Calculated properties

1. Ni2Ge (P6_3/mmc), -2% equibiaxial strain in (0001): DFT-HSE06 (remark: without LO-TO splitting) top zone-centre optical mode 332 cm-1
2. Zn2Al2S2Se3 (P-3m1): HSE06+D3 (remark: without LO-TO splitting) top zone-centre optical mode 577 cm-1
3. MgZnGeS4 (I-4), +1.2% uniaxial strain along [110]: DFT-r2SCAN (remark: without LO-TO splitting) top zone-centre optical mode 385 cm-1
4. V5Mo (P-3m1), +2.4% (0001) biaxial strain, out-of-plane dimension fixed: PET-OMAD-S (machine-learned potential) (remark: without LO-TO splitting) top zone-centre optical mode 272 cm-1
5. CdY2Ag (P4/mmm): WC (remark: without LO-TO splitting) top zone-centre optical mode 157 cm-1
6. In3GaSe2S2 (Cm): DFT (LDA) (remark: without LO-TO splitting) top zone-centre optical mode 291 cm-1
7. CsScO2 (P63/mmc): DFT-PBEsol (remark: without LO-TO splitting) top zone-centre optical mode 557 cm-1
8. MgNi2Ga (P4/mmm): HISS (remark: doubtful: it relaxed to a cell whose proportions differ from the given one's by over 8%; without LO-TO splitting) top zone-centre optical mode 339 cm-1
9. Ag2HgGeS2Te2 (Fmm2): DFT-r2SCAN (remark: without LO-TO splitting) top zone-centre optical mode 340 cm-1
10. TaVSe5 (P-1): DFT-PBEsol (remark: without LO-TO splitting) top zone-centre optical mode 293 cm-1
11. delafossite CuAlO2 (R-3m): DFT-PBEsol (remark: without LO-TO splitting) top zone-centre optical mode 756 cm-1; vs expt.: highest zone-centre phonon = 767 cm⁻¹ (delafossite, powder, Raman spectroscopy)
12. WSi (P4/nmm): PET-MAD-S 1.6 (machine-learned potential) (remark: without LO-TO splitting) top zone-centre optical mode 366 cm-1
13. Mg2Zn3O5 (Cm), lattice parameters set to Cd2Zn3O5 values: DFT-HSE06 (remark: without LO-TO splitting) top zone-centre optical mode 522 cm-1
14. NaAgS (Cmme): MACE-MPA-0 (machine-learned potential) (remark: without LO-TO splitting) top zone-centre optical mode 316 cm-1
15. Co4ZrTaSi4 (Cmmm), +1.6% (001) biaxial strain, out-of-plane dimension fixed: DFT-r2SCAN (remark: without LO-TO splitting) top zone-centre optical mode 513 cm-1
16. NiCu3Ag2 (P-3m1): PET-OMat-S (machine-learned potential) (remark: without LO-TO splitting) top zone-centre optical mode 262 cm-1
17. B19 VPt, uniaxial strain ε = +4.5% along [001]: PET-OMAD-S (machine-learned potential) (remark: without LO-TO splitting) top zone-centre optical mode 242 cm-1
18. BaMn2NAs (I4mm): SevenNet-0 (machine-learned potential) (remark: without LO-TO splitting) top zone-centre optical mode 591 cm-1
19. Mg3Zn3S2Se4 (Cm), uniaxial strain ε = -1% along [010]: DFT-PBEsol (remark: without LO-TO splitting) top zone-centre optical mode 348 cm-1
20. hexagonal HgO, uniaxial strain ε = +0.8% along [0001]: rVV10 (remark: without LO-TO splitting) top zone-centre optical mode 529 cm-1
21. Fe2PtPd (P4/mmm), +2.4% biaxial strain in the (001) plane, other dimensions held: DFT-r2SCAN (remark: without LO-TO splitting) top zone-centre optical mode 222 cm-1
22. MgTiCuZn (F-43m), 15 GPa: DFT-HSE06 (remark: without LO-TO splitting) top zone-centre optical mode 340 cm-1
23. Cs3Au3P2 (R-3m): PBEsol+D3 (remark: without LO-TO splitting) top zone-centre optical mode 334 cm-1
24. Sn7C (Pmm2): DFT (LDA) (remark: without LO-TO splitting) top zone-centre optical mode 509 cm-1
25. Na2SiSeO6 (R3), +2.25% biaxial strain in the (11-20) plane, other dimensions held: DFT-r2SCAN (remark: without LO-TO splitting) top zone-centre optical mode 763 cm-1
26. rock-salt YN (Fm-3m), +3% uniaxial strain along [001]: DFT-PBEsol (remark: without LO-TO splitting) top zone-centre optical mode 226 cm-1
27. HfPdGa2 (P4/mmm): HISS (remark: without LO-TO splitting) top zone-centre optical mode 221 cm-1
28. AgLiZnTe2 (P3m1): DFT-r2SCAN (remark: without LO-TO splitting) top zone-centre optical mode 312 cm-1
29. Ba2LaAsO6 (Fm-3m): SOGGA (remark: without LO-TO splitting) top zone-centre optical mode 738 cm-1
30. GaAlSSe2 (Cc), -4.5% equibiaxial strain in (001): DFT-PBEsol (remark: without LO-TO splitting) top zone-centre optical mode 487 cm-1
31. Pb5Au2O8 (I4/mmm): DFT-r2SCAN (remark: without LO-TO splitting) top zone-centre optical mode 533 cm-1
32. SrGaB2O6 (R-3): DFT-r2SCAN (remark: without LO-TO splitting) top zone-centre optical mode 1237 cm-1